calcite-type vanadium(III) borate / r2SCAN / maximum local magnetic moment 1.60 μ_B / saturation magnetic polarisation J_s 0.52 T / ferromagnetic stabilization energy relative to the lowest competing magnetic order 10 meV per magnetic atom; vs experiment: saturation moment per atom = 0.362 μB (single crystal, static magnetisation)
Ni3Zn [No. 139] / r2SCAN / maximum local magnetic moment 0.73 μ_B / saturation magnetic polarisation J_s 0.41 T / magnitude of the spin polarisation of the Fermi-level density of states 61 % / ferromagnetic stabilization energy relative to the lowest competing magnetic order 34 meV per magnetic atom
Fe3Se8 [No. 148] / r2SCAN+rVV10 / maximum local magnetic moment 1.34 μ_B / saturation magnetic polarisation J_s 0.00 T / ferromagnetic stabilization energy relative to the lowest competing magnetic order -9 meV per magnetic atom
TaFeB [No. 189] / r2SCAN / maximum local magnetic moment 1.64 μ_B / saturation magnetic polarisation J_s 0.12 T / magnitude of the spin polarisation of the Fermi-level density of states 28 % / ferromagnetic stabilization energy relative to the lowest competing magnetic order -107 meV per magnetic atom
Fe15O16 [No. 1] / r2SCAN+U (remark: the magnetic order is undecided) / maximum local magnetic moment 3.94 μ_B / saturation magnetic polarisation J_s 0.07 T / ferromagnetic stabilization energy relative to the lowest competing magnetic order -39 meV per magnetic atom
hexagonal Fe3Sn / r2SCAN / maximum local magnetic moment 2.78 μ_B / saturation magnetic polarisation J_s 1.64 T / magnitude of the spin polarisation of the Fermi-level density of states 32 % / ferromagnetic stabilization energy relative to the lowest competing magnetic order 49 meV per magnetic atom; vs experiment: ordered moment = 2.27 μB (D0_19, for Fe, 77 K), saturation magnetisation = 1.48 T (300 K)
Ni5Pd12Zn [No. 65] / r2SCAN (remark: the magnetic order is undecided) / maximum local magnetic moment 1.13 μ_B / saturation magnetic polarisation J_s 0.37 T / magnitude of the spin polarisation of the Fermi-level density of states 62 %
Ra8Y4CuW3O24 [No. 139] / r2SCAN+U+rVV10 / maximum local magnetic moment 0.71 μ_B / saturation magnetic polarisation J_s 0.00 T / ferromagnetic stabilization energy relative to the lowest competing magnetic order -8 meV per magnetic atom